| formula | space group | measured | functional | remark | result |
|---|---|---|---|---|---|
| Rb3Nb(O2)4 | I-42m | - | r²SCAN | - | calculated energy band gap 3.33 eV |
| NbSi(111) surface | Cmcm | - | RPBE | on (111), next to Nb | dissociative adsorption barrier of gas-phase NH3 (RPBE) 0.93 eV; dissociation barrier of adsorbed NH3 (RPBE) 1.42 eV; RPBE transition-state energy for NH3 dissociation 0.933 eV; final-state energy E_FS for NH3 dissociation (adjacent fragments, RPBE) 0.20 eV |
| SrPr4Sn15 | P4/mmm | - | r²SCAN | - | bulk modulus B 57 GPa |
| M'-LuTaO4 | P2/c | volume = 11.92 Å³/atom (diffraction) | r²SCAN | - | atomic volume 11.9 Å³ per atom |